Computed values

Calculations on tetragonal BaCu2GaS4 (space group I-42m, tetragonal) with r2SCAN meta-GGA yield a cell volume per atom of 21.1 Å³ per atom.
With PET-OMAD-S (machine-learned potential), we obtain for trigonal SnHgS2 (space group P-3m1, trigonal) a cell volume per atom of 25.1 Å³ per atom.
Calculations on AlB2-type zirconium diboride with SOGGA yield a cell volume per atom of 10.0 Å³ per atom. Experiment gives it a volume of 10.18 Å³/atom (diffraction).
With SevenNet-0 (machine-learned potential), we obtain for zinc-blende aluminum phosphide (space group F-43m, cubic) (+1% biaxial strain in the (110) plane) a cell volume per atom of 21.1 Å³ per atom.